DFT results

Within PET-MAD-S 1.6 (machine-learned potential), AlBaSiH [P3m1] (-0.8% uniaxial deformation along [0001]) is found to have an atomic volume of 21.0 Å³ per atom.

Measurements on unstrained Al2Au (Fm-3m) find a volume of 18.00 Å³/atom (diffraction). Within PET-OMat-S (machine-learned potential), purple plague (Al2Au) ((110) in-plane biaxial strain of +1.6%) is found to have an atomic volume of 18.6 Å³ per atom.

Cu3Ni [P4/mmm] was studied in PET-OMat-S (machine-learned potential), where its atomic volume equals 11.5 Å³ per atom.

In experiments on Zn2CaSb2 (P-3m1), the volume is 25.50 Å³/atom (diffraction). Zn2CaSb2 [P-3m1] was studied in DFT-PBEsol, where its atomic volume equals 24.7 Å³ per atom.

Experimentally, AgInTe2 (I-42d) has a volume of 33.02 Å³/atom (diffraction). Within DFT-PBEsol, AgInTe2 [I-42d] is found to have an atomic volume of 33.0 Å³ per atom.

As measured, WMgBa2O6 (Fm-3m) has a volume of 13.35 Å³/atom (diffraction). Within DFT (LDA), cubic double perovskite WMgBa2O6 is found to have an atomic volume of 12.8 Å³ per atom.

Measurements on Ni3S2 (R32) find a volume of 13.50 Å³/atom (diffraction). Within PET-OMat-S (machine-learned potential), rhombohedral Ni3S2 is found to have an atomic volume of 13.4 Å³ per atom.

In the lab, Ca (Fm-3m) shows a volume of 43.34 Å³/atom (diffraction). alpha-Ca was studied in DFT-PBE, where its atomic volume equals 40.8 Å³ per atom.

In the lab, SnNiHf (F-43m) at ambient pressure shows a volume of 18.77 Å³/atom (diffraction). Within DFT-PBEsol, MgAgAs-type SnNiHf (8 GPa) is found to have an atomic volume of 17.4 Å³ per atom.

K3LiI4 [Pm-3m] was studied in DFT-PBE, where its atomic volume equals 42.5 Å³ per atom.

Experimentally, Be (P63/mmc) has a volume of 8.11 Å³/atom (diffraction). Be [P63/mmc] was studied in DFT-PBEsol, where its atomic volume equals 7.9 Å³ per atom.

Experiment gives unstrained Ti (P63/mmc) a volume of 17.64 Å³/atom (diffraction). Within MEAM (force field), alpha-Ti ((0001) in-plane biaxial strain of -1.5%) is found to have an atomic volume of 17.0 Å³ per atom.

Within DFT-PBEsol, MgZn3O4 [P-43m] is found to have an atomic volume of 11.8 Å³ per atom.

Measurements on ZrN (Fm-3m) at ambient pressure find a volume of 11.99 Å³/atom (diffraction). B1 ZrN (10 GPa) was studied in PET-OMAD-S (machine-learned potential), where its atomic volume equals 11.3 Å³ per atom.

Within DFT (LDA), Ti2AlC MAX phase [P63/mmc] is found to have an atomic volume of 13.3 Å³ per atom.

Co6WNb [P-6m2] was studied in DFT-r2SCAN, where its atomic volume equals 11.4 Å³ per atom.

As measured, YPO4 (I41/amd) has a volume of 11.94 Å³/atom (diffraction). Within DFT-PBEsol, xenotime YPO4 is found to have an atomic volume of 11.9 Å³ per atom.

Experimentally, unstrained SnCs2Cl6 (Fm-3m) has a volume of 30.97 Å³/atom (diffraction). vacancy-ordered double perovskite SnCs2Cl6 [Fm-3m] ((001) in-plane biaxial strain of -0.5%) was studied in DFT-PBEsol, where its atomic volume equals 30.6 Å³ per atom.

zinc-blende BSb was studied in PET-MAD-S 1.6 (machine-learned potential), where its atomic volume equals 18.1 Å³ per atom.

NaP3 [R-3m] was studied in DFT (LDA), where its atomic volume equals 28.1 Å³ per atom.

In experiments on ZnKF3 (Pm-3m) at ambient pressure, the volume is 13.29 Å³/atom (diffraction). Within DFT-r2SCAN, perovskite ZnKF3 [Pm-3m] (12 GPa) is found to have an atomic volume of 11.9 Å³ per atom.

As measured, unstrained SiC (P63mc) has a volume of 10.34 Å³/atom (diffraction). Within MEAM (force field), 2H-SiC ((11-20) in-plane biaxial strain of +0.8%) is found to have an atomic volume of 10.5 Å³ per atom.

B2 CoAl [Pm-3m] was studied in DFT-PBEsol, where its atomic volume equals 11.2 Å³ per atom.

In experiments on LiPN2 (I-42d), the volume is 9.31 Å³/atom (diffraction). Within AM05, LiPN2 [I-42d] is found to have an atomic volume of 9.3 Å³ per atom.

In experiments on Na2Te (Fm-3m), the volume is 32.42 Å³/atom (diffraction). antifluorite Na2Te was studied in PBEsol+D3(BJ), where its atomic volume equals 29.8 Å³ per atom.

As measured, unstrained AuK3O (Pm-3m) has a volume of 28.78 Å³/atom (diffraction). Within DFT-r2SCAN, cubic antiperovskite AuK3O ((001) in-plane biaxial strain of -1.5%) is found to have an atomic volume of 27.9 Å³ per atom.

In experiments on NiSb (P63/mmc) at ambient pressure, the volume is 17.28 Å³/atom (diffraction). breithauptite (NiSb) [P63/mmc] (10 GPa) was studied in PET-OMat-S (machine-learned potential), where its atomic volume equals 16.2 Å³ per atom.

Within DFT-PBEsol, Cu2AgIr [P3m1] is found to have an atomic volume of 13.5 Å³ per atom.

Within DFT-PBE, CrB-type YSi [Cmcm] is found to have an atomic volume of 21.7 Å³ per atom.

Cd2C [Fm-3m] was studied in PBE+D3(BJ), where its atomic volume equals 16.2 Å³ per atom.

Within LAK, PtAg [P4/mmm] is found to have an atomic volume of 17.5 Å³ per atom.

In experiments on unstrained C (P63/mmc), the volume is 8.82 Å³/atom (diffraction). Within rev-vdW-DF2, graphite (C) [P63/mmc] (-0.5% biaxial strain in the (0001) plane) is found to have an atomic volume of 8.6 Å³ per atom.